DFT results

BEEF-vdW, on RPBE's structures gives the (211) cubic AuInZr6 surface (#200) a ΔE_ads of H* (DFT, BEEF-vdW) of -1.00 eV.
DFT (r2SCAN) gives interstitial Be in Li5Sr2Pd5 (Pmmm) (remark: with one Li atom pushed out of its site) a volume occupied by a single inserted Be atom of 10.7 Å^3.
DFT (r2SCAN) gives pyrophanite (MnO3Ti) (face: (0 0 1)) a γ_(001) for the most stable termination of 0.92 J m⁻².
r²SCAN (on a learned potential's structures, which DFT didn't relax again where its forces were small, with any size correction from that potential's own relaxations) gives Ca2HfO4 (Pbam) an E_m (H_i, lowest-barrier path) of 0.446 eV.
r²SCAN+rVV10 gives the (210) cubic CsI surface (#225) a surface formation energy of 0.19 J m⁻².
the study of a defect (r²SCAN+rVV10, against HSE06's band edges) predicts that a Ta substitutional on Se in orthorhombic Ge4Se9 (#29) has a defect formation energy at mid-gap under the most favorable growth conditions of 4.85 eV.
RPBE gives the (10-14) surface of BaCu2GeS4 (P3121) (remark: relaxed again to a volume 8% larger than its try's) a RPBE ΔE_ads(*H) of -0.84 eV.
r²SCAN+rVV10 predicts that cubic C3Cs2O9Sr2 (#199) has a mass per unit volume of 4.15 g/cc, a decomposition energy (negative if stable) of 2 meV per atom and a cohesive energy of the solid of 5.68 eV per atom.
r²SCAN+rVV10 predicts that orthorhombic SeSi (#62) (no spin) has a calculated band gap of 0.00 eV.
r²SCAN+rVV10 gives 1T-VS2 (P-3m1) an energy barrier for interlayer sliding of 3.11 meV/Å^2 and a barrier height for layer gliding (at the higher-barrier gap where there are two) of 3.11 meV/Å^2.
DFT (r2SCAN) predicts that the (101) monoclinic N2TaTi3 surface (#11) has a surface formation energy of 2.55 J m⁻².
r²SCAN+rVV10 gives CsICl2 (R-3m) a V/N of 34.4 Å³ per atom. When CsICl2 (R-3m) is measured, the volume is 35.27 Å³/atom (diffraction).
DFT (r2SCAN) predicts that the (120) orthorhombic O3Sr surface (#41) (remark: may be polar) has a surface formation energy of 0.88 J m⁻².
RPBE predicts that the (11-20) trigonal As2CuLuMg surface (#156) has a RPBE ΔE_ads(*O) of -0.605 eV, an OOH adsorption energy (RPBE) of 1.75 eV and a DFT-RPBE adsorption energy of atomic oxygen minus that of OOH of -2.36 eV.
DFT (r2SCAN) gives the (001) tetragonal AlFe7 surface (#139) an E_ads(H) from r2SCAN of -0.33 eV, a ΔE_CH3* (r2SCAN) of 0.40 eV and a r²SCAN adsorption energy difference ΔE_H − ΔE_CH3 of -0.73 eV.
DFT (r2SCAN) predicts that thortveitite-type Mg2O7P2 has a calculated band gap of 6.35 eV.
DFT (r2SCAN) predicts that the (11-1) monoclinic LaO6SbSr2 surface (#14) has a surface formation energy of 1.07 J m⁻².
DFT (r2SCAN) gives monoclinic O5Rb2Ti2 (#12) a mass per unit volume of 3.85 g/cc, a decomposition energy (negative if stable) of -12 meV per atom and a cohesive energy of the solid of 5.69 eV per atom.
an optimally tuned hybrid with spin-orbit coupling predicts that monoclinic GaKO8S2 (#12) has a calculated band gap of 9.20 eV.
DFT (r2SCAN) gives orthorhombic Al5Pd3Y2 (#72) an elastic shear modulus of 42 GPa and a Young's modulus E of 113 GPa.
hybrid DFT (HSE06) predicts that SrZnAs2O7 (P21/c) has a formation energy from the elements of -1.80 eV per atom.
DFT (r2SCAN) gives hexagonal La2RbSe3 (#194) a net magnetic moment μ of 0.00 μB per atom.
DFT (r2SCAN) predicts that rhombohedral CNTi2 (#166) has a V/N of 9.8 Å³ per atom.
r²SCAN0 predicts that Ca23Hf4SnO32 (Amm2) has a calculated band gap of 4.57 eV.